Calculated properties

crystal & symmetry & case & theory & remark & result & observed \\
\hline
Ti-Pt compound TiPt5 & Cmmm, No. 65 & on the lattice of TiRu5 & BEEF-vdW & - & near-Fermi-level density of states (DOS, window half-width ≈ 0.2 eV) 0.782 states/eV per atom & - \\
TaW2CN2 & Amm2, No. 38 & - & DFT-LDA & - & near-Fermi-level density of states (DOS, window half-width ≈ 0.2 eV) 0.336 states/eV per atom & - \\
CaNi2Si & P63/mmc & - & PET-OMat-S (machine-learned potential) & - & average volume per atom 16.8 A^3/atom & volume = 17.16 Å³/atom (diffraction) \\
Rh-Sn compound Rh3Sn & I4/mmm, No. 139 & - & DFT (r2SCAN) & - & average volume per atom 15.1 A^3/atom & - \\
sodium lanthanum selenide (NaLaSe2) & P-3m1, No. 164 & - & DFT (r2SCAN) & - & average volume per atom 29.3 A^3/atom & - \\
MnFePtAl & F-43m & - & MACE-MPA-0 (machine-learned potential) & - & average volume per atom 13.5 A^3/atom & - \\
cesium potassium cadmium phosphide (Cs2K2CdP2) & R-3m, No. 166 & - & DD-r2SCANH & - & calculated Eg (direct) 2.084 eV & - \\
Mg-Pt-Pd compound MgPtPd2 & P4/mmm, No. 123 & -1% biaxial strain in the (001) plane & DFT (PBEsol) & without LO-TO splitting & highest-frequency Γ mode without LO–TO splitting 279 cm⁻¹ & - \\
magnesium vanadium oxide (Mg3VO4) & P2/c, No. 13 & -3.6% biaxial strain in the (100) plane & r2SCAN+rVV10 & - & average volume per atom 8.9 A^3/atom & - \\
Ca2CuAuZn4Sn2 & Amm2, No. 38 & - & DFT (r2SCAN) & - & aggregate compressional wave velocity VP 3.781 km/s; S-wave velocity of the polycrystalline material 1.794 km/s; ΘD (elastic) 218.9 K & - \\
V2CPb & P63/mmc, No. 194 & - & DFT (r2SCAN) & - & crystallographic density Dx 9.321 g cm⁻³; mean nearest-neighbor separation 2.284 Å; a 3.187 Å; cell length c 13.00 Å; mean Pb-site bond distance (CN = 12) 3.083 Å & - \\
AgGaTe2 & I-42d & - & hybrid DFT (HSE06) & - & average volume per atom 30.9 A^3/atom & volume = 29.51 Å³/atom (diffraction) \\
Sc-Zr-In compound Sc2ZrIn & Pmm2, No. 25 & - & DFT (r2SCAN) & - & near-Fermi-level density of states (DOS, window half-width ≈ 0.2 eV) 0.741 states/eV per atom; mean Fermi velocity ⟨vF⟩ 2.654 10⁵ m/s; isotropically averaged Drude plasma energy 2.793 eV; ρ0λ averaged over transport directions 21.53 10⁻¹⁶ Ω m² & - \\
scandium aluminum germanide (ScAlGe) & P21/m, No. 11 & - & DFT (r2SCAN) & - & average volume per atom 17.9 A^3/atom & - \\
Sc-Hf compound ScHf5 & P-62m, No. 189 & - & WC & - & near-Fermi-level density of states (DOS, window half-width ≈ 0.2 eV) 0.701 states/eV per atom & - \\
magnesium rhodium zinc silicide (Mg2Rh4ZnSi) & P4/mmm, No. 123 & - & r2SCAN+rVV10 & doubtful: it includes the strain energy of another functional's geometry & heat of formation -0.68 eV atom⁻¹ & - \\
InGa & P4/mmm & - & SCAN & doubtful & mean Fermi velocity ⟨vF⟩ 15.46 10⁵ m/s & - \\
barium calcium nitride (BaCaN4) & C2, No. 5 & -3% biaxial strain in the (001) plane & DFT (PBEsol) & - & average volume per atom 14.6 A^3/atom & - \\
In3GaAl2As6 & P3m1 & - & DFT (PBEsol) & - & average volume per atom 25.4 A^3/atom & - \\
Pt3GeSi2 & Cm, No. 8 & - & DFT (r2SCAN) & - & average volume per atom 16.3 A^3/atom & - \\
greenockite (cadmium sulfide) & - & +3% biaxial strain in the (0001) plane & Stillinger-Weber (force field) & - & strain energy per atom 18.35 meV/atom; mean biaxial stress (tension positive) 3.786 GPa & - \\
zirconium selenide (ZrSe5) & Cmcm, No. 63 & -1.6% uniaxial strain along [001] & r2SCAN+D3(BJ)-ATM & - & average volume per atom 26.2 A^3/atom & - \\
AlBAs2 & R3m & -3% uniaxial strain along [1-100], other dimensions held & CHGNet 0.3.0 (machine-learned potential) & - & lowest ω_opt(Γ) (< 0 if imaginary) 41.57 cm⁻¹ & - \\
In4As2PSb & I-4 & - & HISS+SOC & - & average volume per atom 28.6 A^3/atom & - \\
SiGeO4 & Cm & - & DFT (r2SCAN) & - & highest phonon frequency at q = 0 for the cell used in the calculation 1096 cm⁻¹; enthalpy of mixing ΔH_mix from the I-4 end members SiO2 and GeO2 9.887 meV/atom & - \\
osmium palladium phosphide (OsPdP) & F-43m, No. 216 & on the lattice of OsPdAs & hybrid DFT (HSE06) & - & calculated electronic band gap 0.00 eV & - \\
Mo5Ge2Si3 & P4/mmm & - & DFT (r2SCAN) & - & heat of formation 0.05 eV atom⁻¹ & - \\
Fe-Cd-Ag compound FeCd2Ag & P4/mmm, No. 123 & - & DFT (r2SCAN) & - & magnetic moment 0.71 μB per atom & - \\
BaMgAsBr & P4/nmm, No. 129 & - & hybrid DFT (HSE06) & without LO-TO splitting & highest-frequency Γ mode without LO–TO splitting 270 cm⁻¹ & - \\
Ga2SbAs & Cm, No. 8 & - & DFT (r2SCAN) & - & heat of formation -0.22 eV atom⁻¹ & - \\
IrGe & P63/mmc & - & DFT (PBEsol) & - & lowest ω_opt(Γ) (< 0 if imaginary) 78.85 cm⁻¹ & - \\
YTeF & P-6m2, No. 187 & - & DFT (PBEsol) & - & average volume per atom 20.3 A^3/atom & - \\